Computed values

Cs-K compound CsK₃ (space group #123); GGA-PBEsol; formation energy 0.01 eV atom⁻¹
GeN₄Sn₂ (space group #11); MACE-MPA-0+D3(BJ) (machine-learned potential); formation energy 0.04 eV atom⁻¹
lanthanum scandium tantalum oxide (LaScTa₂O₈) (space group #8); GGA-PBEsol; formation energy -3.20 eV atom⁻¹
zinc-blende ZnS (space group F-43m); r²SCAN+D3(BJ) (remark: doubtful: it includes the strain energy of another functional's geometry); formation energy -1.02 eV atom⁻¹; vs lab value: formation enthalpy -206.1 kJ/mol
calcium nickel silicide (CaNi₂Si) (space group #194); PET-OMat-S (machine-learned potential); formation energy -0.54 eV atom⁻¹
rocksalt SeSr (space group #225); PBEsol+D3(BJ); formation energy -2.13 eV atom⁻¹; vs lab value: formation enthalpy -1.999 eV/atom (298 K)
AlAs₂Ga₂Sb (space group #5); r2SCAN meta-GGA (remark: doubtful: it includes the strain energy of another functional's geometry); formation energy -0.41 eV atom⁻¹
CdFe₄Hf₂MgRe₄ (space group #1); AM05 (remark: doubtful: it includes the strain energy of another functional's geometry); formation energy -0.05 eV atom⁻¹
NbSSe (space group #186), two-dimensional (2D) nanosheet, number of layers: 1; PW91 (remark: doubtful: it includes the strain energy of another functional's geometry); formation energy -0.97 eV atom⁻¹
tin platinum sulfide (SnPt₃S₈) (space group #164); PET-OMat-S+D3(BJ) (machine-learned potential); formation energy -0.50 eV atom⁻¹
zirconium titanium nitride (ZrTi₄N₅) (space group #71); MACE-MPA-0 (machine-learned potential); formation energy -1.73 eV atom⁻¹
In2AlGaO6 (space group Cm); GGA-PBE (remark: doubtful: it includes the strain energy of another functional's geometry); formation energy -1.93 eV atom⁻¹
palladium nickel silicide (PdNiSi₂) (space group #11); DFT-LDA (remark: doubtful: it includes the strain energy of another functional's geometry); formation energy -0.57 eV atom⁻¹
Mg-In compound MgIn₂ (space group #12); PET-OMat-S (machine-learned potential) (remark: doubtful: it relaxed to a cell whose proportions differ from the given one's by over 8%); formation energy -0.06 eV atom⁻¹
Co-Cu compound Co₂Cu (space group #164); GGA-PBEsol; formation energy 0.07 eV atom⁻¹
orthorhombic GeSe; GGA-PBE (remark: doubtful: it includes the strain energy of another functional's geometry); formation energy -0.23 eV atom⁻¹; vs lab value: formation enthalpy -50.3 kJ/mol (298.15 K, fluorine combustion calorimetry)
orthorhombic GeNi (space group #62); GGA-PBE; formation energy -0.31 eV atom⁻¹
Al₂As₂Ga₂NP (space group #6); PET-MAD-S 1.6 (machine-learned potential); formation energy -0.42 eV atom⁻¹
CGe₇ (space group #8); GGA-PBEsol; formation energy 0.27 eV atom⁻¹
cesium thallium lead bromide (CsTl₃Pb₄Br₁₂) (space group #6); revPBE (remark: doubtful: it includes the strain energy of another functional's geometry); formation energy -1.04 eV atom⁻¹
Al2PAs (space group Pm); PET-MAD-S 1.6 (machine-learned potential); formation energy -0.67 eV atom⁻¹
magnesium zinc cadmium oxide (Mg₄ZnCdO₆) (space group #6); vdW-DF; formation energy -2.41 eV atom⁻¹
OSeW (space group #187); r2SCAN meta-GGA (remark: doubtful: it includes the strain energy of another functional's geometry); formation energy -1.07 eV atom⁻¹
hafnium titanium oxide (HfTiO₄) (space group #12); GGA-PBEsol (remark: doubtful); formation energy -3.36 eV atom⁻¹; vs lab value: HfTiO4 (orthorhombic alpha-PbO2 type, disordered, Pbcn): formation enthalpy -3.513 eV/atom (powder, 298 K, oxide-melt solution calorimetry with tabulated oxide enthalpies)